Simulation summary

When T2-MgAl₂C₂ is calculated with r2SCAN meta-GGA, the a is 3.370 angstrom and the unit-cell edge length c is 5.773 angstrom. In the lab, MgAl2C2 (P-3m1) shows a = 3.377, c = 5.807 Å (single crystal, single-crystal X-ray diffraction). We ran HSE06@PBE on the alpha-CdSO₄(1 0 0) surface (space group Pmn2₁, #31) (slab thickness = 6.6 Å) and found that its electron affinity χ is 4.3 eV. When a sheet of 1T-TiSe2 (space group P-3m1) (1 layer) is calculated with r²SCAN+D3(BJ), the formation enthalpy is -1.2 eV atom⁻¹. When a neutral N interstitial in YSc3AlN5 (space group Cm) (30-atom cell, from the pure elements) is calculated with DFT-LDA (remark: doubtful: it includes the strain energy of another functional's geometry), the E_f is 0.6 eV. We ran PBE+D3(BJ) on ZrSn3Se3S5 (space group P1) and found that its volume is 24 Å^3/atom. We ran MACE-MPA-0 (machine-learned potential) on ordered CuIn₀.₅Ga₀.₅O₂ (space group P3̄m1, #164) and found that its elastic tensor component C44 is 27.29 GPa. We ran DFT (PBE) on the RuCoAl₄(112̄0) surface (space group R3̄m, #166) (slab thickness = 8.1 Å) and found that its work function Φ is 4.4 eV. We ran r2SCAN meta-GGA on Sr2PbAl3Ge3H3 (space group R3) (remark: doubtful: the cell and its end members may not have kept one structure) and found that its ΔH_mix relative to SrAlGeH (P3m1) and PbAlGeH (P3m1) is 0.381 meV per atom. When the (11-20) surface of Al3PAsSb (space group P3m1) (6.2 Å film) is calculated with HSE06+D3(BJ), the electron affinity χ is 4.9 eV. When GeSi4C (space group Imm2) is calculated with DFT (PBE) (remark: doubtful: it includes the strain energy of another functional's geometry), the formation enthalpy is 0.3 eV atom⁻¹. We ran PBE+D3(BJ) on substitutional Cl on the Se site (site 2 of 3) in Sb₄SSe₃I₄ (space group Pm, #6) (sublattice concentration 1/6) and found that its a is 8.566 angstrom, its unit-cell parameter b is 4.112 angstrom, its unit-cell edge length c is 10.32 angstrom, its doped-site bond distance d_avg, averaged over the 3 nearest neighbours is 2.869 angstrom and its relative change in mean atomic volume is 0.140 %. We ran optB88-vdW on an ultrathin sheet of ordered W₀.₅Mo₀.₅S₂ (space group Cm, #8) (thickness of 2 layers) and found that its theoretical minimum direct band gap is 1.621 eV. When bulk W0.5Mo0.5S2 (alloy, P63/mmc) is measured, the smallest direct gap is 1.92 eV (80 K, reflectance). We ran r2SCAN meta-GGA on an ultrathin sheet of WTe₂ (remark: doubtful) and found that its work function Φ is 4.5 eV. When an ultrathin sheet of LiAuI₄ (space group P2₁/c, #14) (thickness of 2 layers) is calculated with r²SCAN+D3(BJ), the ionisation energy is 6.3 eV. We ran HSE06@PBE on the monoclinic HfO₂(0 1 0) surface (space group P2₁/c, #14) (slab thickness = 5.2 Å) and found that its theoretical minimum direct band gap is 3.428 eV. Experiment gives bulk HfO2 (monoclinic, P21/c) a smallest direct gap of 5.61 eV (powder, 300 K, diffuse reflectance). We ran PBE+D3(BJ) on an ultrathin sheet of HfSeTe (space group P3m1, #156) (thickness of 3 layers) (remark: doubtful) and found that its work function Φ is 4.8 eV.